First-principles data

With r2SCAN, we obtain for a (101) surface slab of MgTi2Ir2 (about 11 Å thick (on the ordered crystal's own axes), with Co for the outermost Ir) a density of states within about 0.2 eV of the Fermi level of 0.718 states/eV per atom.

With EAM (force field), we obtain for CuAg4Al4 in No. 139 a shear modulus (Hill average) of 35.92 GPa, a Young's modulus (Hill average) of 97.74 GPa, an elastic constant C11 of 171.7 GPa, an elastic constant C12 of 77.06 GPa, an elastic constant C13 of 101.0 GPa and an elastic constant C33 of 149.3 GPa.

With r2SCAN, we obtain for Se substituting for As in FrK2As in Fm-3m (1 in 8) (remark: doubtful: the k-mesh, or the interpolation on it, may be too coarse) a lattice constant a of 8.394 Å, a mean distance from the doped site to its 8 nearest neighbours of 3.673 Å and a change in volume per atom of 0.688 %.

With r2SCAN+SOC, we obtain for SrY3In4 in No. 123 a density of states within about 0.4 eV of the Fermi level of 0.540 states/eV per atom.

Calculations on Ag_Pt (4-fold site) in Sr2IrPt3Al4 in No. 21 (1 in 9) with MACE-MPA-0 (machine-learned potential) yield a substitution energy of 1.77 eV.

With r2SCAN, we obtain for Li4TaNbV2S8 in No. 44 a formation energy of -1.41 eV per atom.

Calculations on O_i⁰ in CaY2In9 in No. 123 (24-atom cell) with PBEsol yield a density of states within about 0.4 eV of the Fermi level of 0.411 states/eV per atom.

With PBEsol, we obtain for ScPd in Cmcm a formation energy of -0.86 eV per atom. As measured, ScPd (Pm-3m) has a formation enthalpy of -179 kJ/mol.

With PBEsol, we obtain for CaZn2Sn2(100) in No. 139 (4.5 Å film) a surface energy of 0.59 J/m².

Calculations on CaZr5N6 in No. 12 with HSE06 yield a calculated band gap of 0.00 eV.

Calculations on Zr2GaC in No. 166 with WC (remark: doubtful: it includes the strain energy of another functional's geometry) yield a formation energy of -0.80 eV per atom.

Calculations on Va_C⁰ (next to 1 Ti and 5 Zr) in Zr2TiC2 in No. 12 (30-atom cell) with HSE06 yield a density of states within about 0.4 eV of the Fermi level of 0.352 states/eV per atom.

Calculations on Va_As⁰ in Al4PAsSb2 in No. 38 (48-atom cell) with MS-PBEl yield a calculated widest gap near the Fermi level of 0.440 eV and a calculated gap between filled and empty levels of 0.000 eV.

Calculations on Sc6NiZn5 in No. 65 with r2SCAN yield a formation energy of -0.43 eV per atom.

Calculations on Pa substituting for U in Ba3UAgS6 in R-3c (1 in 4) with DSH (remark: doubtful: the k-points may have missed a band edge, or a crossing of bands) yield a calculated widest gap near the Fermi level of 3.490 eV and a calculated gap between filled and empty levels of 3.490 eV.

With PBEsol, we obtain for a (001) surface slab of Sc3BiTe2 (about 12 Å thick (on the ordered crystal's own axes), with S for the outermost Te) a work function of 3.00 eV.

With HSE06, we obtain for Ir_Au⁰ in V6IrAu in No. 200 (32-atom cell, from the pure elements) (remark: doubtful: it includes the strain energy of another functional's geometry) a formation energy of -2.63 eV.

Calculations on Sn_As in tetragonal ADA (H6AsNO4) (1 in 4) with r2SCAN yield a net spin moment of the cell of 1 μB.

Calculations on MgYRh4Sb2(11-20) in No. 166 (11.1 Å film) with LDA yield a work function of 3.94 eV.

Calculations on Ti2ZrMoSe7Te in No. 6 with LDA yield a density of states within about 0.4 eV of the Fermi level of 0.519 states/eV per atom.

Calculations on the (110) surface of Fe5Co3PtNi in P4mm (7.7 Å film) with r2SCAN yield a magnetic moment of 2.18 μB per atom.

Calculations on Sr3AgIn in No. 63 with PBEsol yield a density of states within about 0.2 eV of the Fermi level of 0.835 states/eV per atom, a shear modulus (Hill average) of 12.43 GPa, a Young's modulus (Hill average) of 31.73 GPa, a Poisson's ratio (Hill average) of 0.276, a longitudinal speed of sound in a polycrystal of 2.933 km/s and a transverse speed of sound in a polycrystal of 1.632 km/s.

Calculations on Nb_Sc in NaCl-type ScS (1 in 16) with r2SCAN (remark: doubtful) yield a substitution energy of 2.88 eV.

With r2SCAN, we obtain for Pb substituting for Ge (site 2 of 3) in Y2CuNi3Ge4 in P-4m2 (1 in 12) a density of states within about 0.4 eV of the Fermi level of 0.432 states/eV per atom.

With r2SCAN, we obtain for the (100) surface of CoPtCu2 in I4/mmm (3.6 Å film) a surface energy of 1.84 J/m².

With TASK, we obtain for HfFeGa5 in No. 123 a density of states within about 0.4 eV of the Fermi level of 0.337 states/eV per atom.

With r2SCAN, we obtain for MgMnRh2 in No. 123 a density of states within about 0.4 eV of the Fermi level of 0.639 states/eV per atom and a largest spin moment on one atom of 3.940 μB.

Calculations on W_Rh in Ti2Rh in No. 139 (1 in 9) with r2SCAN+SOC yield a substitution energy of 2.41 eV.

Calculations on N_O in Ba2MnWO6 in No. 139 (1 in 18) with PBEsol (remark: not the ground state) yield a lattice constant a of 5.707 Å, a lattice constant c of 8.166 Å, a mean distance from the doped site to its 2 nearest neighbours of 1.908 Å and a change in volume per atom of -0.598 %.

Calculations on N_i⁰ in PtCu8 in No. 139 (27-atom cell) with BEEF-vdW yield a density of states within about 0.4 eV of the Fermi level of 0.317 states/eV per atom.

With LDA+SOC, we obtain for Zr_Cu in 2H-CuAlO2 in No. 194 (1 in 8) a net spin moment of the cell of 1.006 μB, a largest spin moment on one atom of 0.331 μB and a largest orbital moment on one atom, in size of 0.035 μB.

With vdW-DF3-opt2, we obtain for SrTl2O2 in No. 166 a calculated band gap of 1.59 eV.